First-principles data

Compound; Space group; Functional; Remark; Result; lab value
vacancy-ordered double perovskite Cs2SnBr6; Fm-3m; DFT-PBEsol; -; unit-cell parameter a 10.805 Å; a = 10.77 Å (K2PtCl6 type)
Ta5Ge3; I4/mcm; RPBE; -; "unit-cell parameter a 6.700 Å; lattice constant c 12.174 Å"; a = 6.6, c = 12.01 Å (α, tetragonal)
La4FeSb2S10; Pbcm; B3LYP; -; "unit-cell parameter a 15.372 Å; unit cell dimension b 7.851 Å; lattice constant c 13.575 Å"; a = 15.066, b = 7.59, c = 13.341 Å (293 K, diffraction, on the paper's own axes)
rock-salt CaS; -; HSE06+D3; -; unit-cell parameter a 5.608 Å; a = 5.695 Å (powder, 298 K)
KYbSiS4; P21; optB86b-vdW; -; "unit-cell parameter a 6.392 Å; unit cell dimension b 6.475 Å; lattice constant c 8.515 Å; β 108.22 °"; a = 6.316, b = 6.557, c = 8.571 Å (single crystal, 298 K, single-crystal X-ray diffraction, on the paper's own axes)
MgGa2S4; C2/c; BLYP; -; "unit-cell parameter a 13.282 Å; unit cell dimension b 23.242 Å; lattice constant c 6.582 Å; β 108.14 °"; -
KFeO2; Pbca; revPBE; -; "unit-cell parameter a 5.764 Å; unit cell dimension b 11.525 Å; lattice constant c 16.131 Å"; a = 5.6, b = 11.26, c = 15.941 Å (320 K, neutron powder diffraction, on the paper's own axes)
ZrSi2; Cmcm; r²SCAN+D4; -; "unit-cell parameter a 3.678 Å; unit cell dimension b 14.806 Å; lattice constant c 3.659 Å"; a = 3.706, b = 14.735, c = 3.672 Å (diffraction, on the paper's own axes)
bismite (Bi2O3); -; DFT-r2SCAN; -; "unit-cell parameter a 5.870 Å; unit cell dimension b 8.222 Å; lattice constant c 7.514 Å; β 112.94 °"; a = 5.849, b = 8.166, c = 7.51 Å (monoclinic alpha, P21/c setting, on the paper's own axes)
demicheleite-(Cl) (BiSCl); -; rVV10; -; "unit-cell parameter a 7.855 Å; unit cell dimension b 4.053 Å; lattice constant c 9.943 Å"; a = 7.7, b = 4, c = 9.87 Å (diffraction, on the paper's own axes)
CsCdAuS2; Cmme; optB88-vdW; -; "unit-cell parameter a 6.630 Å; unit cell dimension b 13.890 Å; lattice constant c 6.173 Å"; a = 6.583, b = 14.055, c = 6.037 Å (diffraction, on the paper's own axes)
antifluorite Li2S; Fm-3m; DFT-PBE; -; unit-cell parameter a 5.709 Å; a = 5.7 Å (fluorite)
hcp Ho; -; vdW-DF2; -; "unit-cell parameter a 3.642 Å; lattice constant c 5.670 Å"; a = 3.58, c = 5.62 Å (293 K)
orthorhombic La4Ni3O10; Cmce; optB86b-vdW; -; "unit-cell parameter a 5.389 Å; unit cell dimension b 27.705 Å; lattice constant c 5.456 Å"; a = 5.413, b = 27.96, c = 5.462 Å (diffraction, on the paper's own axes)
RbSc(SeO3)2; P63mc; BLYP; -; "unit-cell parameter a 5.725 Å; lattice constant c 13.144 Å"; a = 5.593, c = 12.233 Å (298 K, diffraction)
fluorite CdF2; -; HSEsol; -; unit-cell parameter a 5.345 Å; a = 5.388 Å (cubic)
BaNiF4; Cmc21; revPBE; -; "unit-cell parameter a 4.237 Å; unit cell dimension b 15.151 Å; lattice constant c 5.946 Å"; a = 4.159, b = 14.492, c = 5.808 Å (296 K, diffraction, on the paper's own axes)
Li2ZnSnSe4; Pc; vdW-DF2; -; "unit-cell parameter a 6.955 Å; unit cell dimension b 7.291 Å; lattice constant c 11.004 Å; β 129.11 °"; a = 6.685, b = 7.03 Å (single crystal, 296 K, single-crystal X-ray diffraction, on the paper's own axes)
monoclinic NiP2; C2/c; rev-vdW-DF2; -; "unit-cell parameter a 6.420 Å; unit cell dimension b 5.611 Å; lattice constant c 5.623 Å; β 119.56 °"; a = 6.374, b = 5.616, c = 5.629 Å (single crystal, 100 K, single-crystal X-ray diffraction, on the paper's own axes)
α-AlO(OH); -; PBE+D3; -; "unit-cell parameter a 9.451 Å; unit cell dimension b 2.854 Å; lattice constant c 4.389 Å"; a = 9.421, b = 2.845, c = 4.401 Å (diffraction, on the paper's own axes)
hcp Os; -; PBE0; -; "unit-cell parameter a 2.727 Å; lattice constant c 4.289 Å"; a = 2.735, c = 4.319 Å (hcp, 298 K)
orthorhombic PdSe2; -; RPBE; it relaxed far from the starting structure; "unit-cell parameter a 5.806 Å; unit cell dimension b 5.970 Å; lattice constant c 12.588 Å"; a = 5.77, b = 5.91, c = 7.73 Å (orthorhombic puckered pentagonal layered, single crystal, 300 K, Pbca setting, single-crystal X-ray diffraction, on the paper's own axes)
Rb2In2(Te4O10)(TeO3)2; P-1; DFT-PBE; -; "unit-cell parameter a 5.867 Å; unit cell dimension b 7.790 Å; lattice constant c 11.318 Å; lattice angle α 79.45 °; β 89.64 °; lattice angle γ 71.78 °"; -
Tl3AsS4; Pnma; BEEF-vdW; -; "unit-cell parameter a 9.391 Å; unit cell dimension b 11.412 Å; lattice constant c 9.489 Å"; a = 8.894, b = 10.855, c = 9.079 Å (diffraction, on the paper's own axes)
rhombohedral Bi; -; optB88-vdW; -; "unit-cell parameter a 4.587 Å; lattice constant c 12.017 Å"; a = 4.546, c = 11.862 Å (rhombohedral, 298 K, hexagonal axes)
o-LiBH4; -; DFT-HSE06; -; "unit-cell parameter a 7.415 Å; unit cell dimension b 4.372 Å; lattice constant c 6.469 Å"; -
B3 BeTe; -; RPBE; -; unit-cell parameter a 5.719 Å; a = 5.626 Å (sphalerite, 298 K)
cryolite (Na3AlF6); -; HSEsol; -; "unit-cell parameter a 5.350 Å; unit cell dimension b 5.566 Å; lattice constant c 9.360 Å; β 124.66 °"; a = 5.392, b = 5.601, c = 7.756 Å (monoclinic alpha phase, powder, 5 K, P21/n setting, neutron diffraction, on the paper's own axes)
EuF3; Pnma; BLYP; -; "unit-cell parameter a 6.419 Å; unit cell dimension b 7.119 Å; lattice constant c 5.056 Å"; a = 6.616, b = 7.013, c = 4.392 Å (diffraction, on the paper's own axes)
η-AuSn4; Ccce; PBE0; -; "unit-cell parameter a 6.594 Å; unit cell dimension b 11.759 Å; lattice constant c 6.549 Å"; a = 6.516 Å (298 K, Bond X-ray diffractometry, on the paper's own axes)
NaAsS2; P21/c; r²SCAN+D3; -; "unit-cell parameter a 5.764 Å; unit cell dimension b 11.269 Å; lattice constant c 5.551 Å; β 92.30 °"; -
Bi7O5F11; C2; LAK; -; "unit-cell parameter a 13.641 Å; unit cell dimension b 5.606 Å; lattice constant c 9.278 Å; β 96.08 °"; a = 13.524, b = 5.529, c = 9.189 Å (293 K, powder X-ray diffraction, on the paper's own axes)